Simulation summary

At the DFT (r2SCAN) level, TaNbO<sub>5</sub> in C2/m shows an atomic volume of 13.8 Å3/atom.

At the DFT-PBEsol level, KBiZr<sub>2</sub>Se<sub>6</sub> in P4/mmm (remark: doubtful) shows a density of states within about 0.2 eV of the Fermi energy of 0.181 states/eV per atom.

According to PET-OMat-S (machine-learned potential), γ-trisilicon tetranitride has an isotropic shear modulus μ (Hill approximation) of 248.9 GPa, an aggregate Young's modulus Y (VRH) of 586.0 GPa, a c<sub>11</sub> of 525.0 GPa, a c<sub>12</sub> of 190.8 GPa, a c<sub>44</sub> of 325.3 GPa and a Poisson's ratio from the Hill-averaged bulk and shear moduli of 0.177. In the lab, Si3N4 (Fd-3m) shows a shear modulus of 148 GPa (γ, spinel, nanoindentation), a Young's modulus of 583.8 GPa (cubic spinel (gamma), ceramic, Brillouin scattering) and a Poisson's ratio of 0.28 (γ, 298 K).

According to PBE0@PBE, an atomically thin sheet of HfZrS<sub>4</sub> (isotropic in-plane strain of -3%) has an ionization energy of 7.07 eV.

At the DFT-PBE level, Cd<sub>3</sub>Zn<sub>3</sub>TeS<sub>2</sub>Se<sub>3</sub> in P31m shows a hole effective mass (harmonic mean over directions) of 0.251 m_e, an isotropic shear modulus μ (Hill approximation) of 19.46 GPa, an aggregate Young's modulus Y (VRH) of 51.63 GPa, a c<sub>11</sub> of 74.46 GPa and a c<sub>12</sub> of 37.90 GPa.

At the DFT-PBEsol level, PdSe in P63/mmc shows a density of states within about 0.2 eV of the Fermi energy of 0.459 states/eV per atom, an isotropic shear modulus μ (Hill approximation) of 11.22 GPa, an aggregate Young's modulus Y (VRH) of 32.74 GPa and a total-energy difference E − E_P42/m of 32.16 meV per atom.

According to DFT (LDA), AlCu in R-3m has an atomic volume of 12.9 Å3/atom. When AlCu (C2/m) is measured, the volume is 14.03 Å³/atom (diffraction).

At the hybrid DFT (HSE06) level, SiGe in Imm2 shows a calculated band gap of 1.06 eV. Experiment gives Si0.5Ge0.5 (alloy, amorphous) an optical gap of 1.43 eV (film, hydrogenated a-Si,Ge:H, about 50 at.% Ge, magnetron sputtered, Tauc plot).